First-principles data

DD-r²SCANH run on BiTaO4 [P-1], Sr substituting for Ta (site 1 of 2), 1 in 4 finished: computed largest eigenvalue gap in the neighborhood of the Fermi level = 1.756 eV, computed energy gap between occupied and unoccupied states = 1.556 eV, total spin magnetic moment of the cell = 1 μB, maximum local spin moment = 0.246 μB; vs lab value: undoped BiTaO4 (P-1): band gap = 2.77 eV (powder, UV-visible diffuse reflectance)
HISS run on Cu3Au-type PtCu3 finished: DOS within ~0.4 eV of EF = 0.243 states/eV per atom
MGGAC run on Fe1 Ta2 V1 [P4/mmm], (1 1 0) face, slab thickness = 4.3 Å finished: DOS within ~0.2 eV of EF = 0.714 states/eV per atom, near-EF spin polarization = -34.14 %, maximum local spin moment = 1.736 μB
DFT-HSE06 run on Co3 Nb1 Ni3 W1 [Amm2] finished: computed bandgap = 0.00 eV
DFT (LDA) run on LaNi2SnP [P4/nmm], (100) surface, 6.4 Å film (remark: doubtful: it includes the strain energy of another functional's geometry) finished: surface formation energy = 1.32 J/m2
DFT-HSE06 run on Cl2 F2 Fr2 Hg1 [I4/mmm], (1 0 0) face, slab thickness = 9.9 Å finished: electron affinity (EA) = 2.47 eV
SCAN run on orthorhombic Ni2Si, platinum substituting for nickel (Pt_{Ni}) (site 1 of 2), 1 in every 16 substituted finished: DOS within ~0.4 eV of EF = 0.381 states/eV per atom
DFT-PBEsol run on Pt3Se4 [I41/amd], Cu substituting for Pt (6-fold site), 1 in 12 finished: lattice parameter along the a axis = 7.374 angstrom, lattice constant c = 10.47 angstrom, average nearest-neighbor distance at the 6-coordinate dopant site = 2.480 angstrom, atomic volume change ΔΩ/Ω0 = -0.704 %